First-principles data

compound  symmetry  method  static dielectric constant κ  experiment
Cs$_2$NaSbS$_4$  I-42m, No. 121  r²SCAN+rVV10  7  -
barium bromoiodide  Pnma, No. 62  r²SCAN+rVV10  9  static permittivity 9.93 (orthorhombic, capacitance measurement)
indium telluride chloride  C2/m, No. 12  r²SCAN+rVV10  11  -
bismuth tellurochloride  P6$_3$mc, No. 186  r²SCAN+D4  24  -
KMg2F5  P-62m  r2SCAN  6  -
β-copper(I) iodide  P-3m1, No. 164  r²SCAN+rVV10  7  CuI (F-43m): static permittivity 6.5 (experimental value quoted from Hanson et al.)
tetragonal bismuth oxychloride  P4/nmm, No. 129  r²SCAN+rVV10  41  -
Sr$_2$HfTiO$_6$  P2$_1$/c, No. 14  r2SCAN  60  SrHf0.5Ti0.5O3 (alloy): static permittivity 62.8 (epitaxial film, grown at 750 °C)
BaSiO3  P212121  r2SCAN  12  static permittivity 11.1 (polycrystal, 92.4% dense, Hakki-Coleman resonator)
RbTi$_2$N$_3$  P-3m1, No. 164  r2SCAN  157  -
NaTaO3  R3c  r²SCAN+rVV10  93  NaTaO3 (Pnma): static permittivity 113.8 (polycrystal, microwave measurement at 3.52 GHz)
KSrBi  P4/nmm, No. 129  r²SCAN+rVV10  18  -
KLaCdAs$_2$  Cmc2$_1$, No. 36  r²SCAN+rVV10  17  -
K$_3$Bi$_2$(AsO$_4$)$_3$  C2/c, No. 15  r2SCAN  14  -
Lu6WO12  R-3  r2SCAN  24  -
2H-WS2  P63/mmc  r²SCAN+rVV10  11  -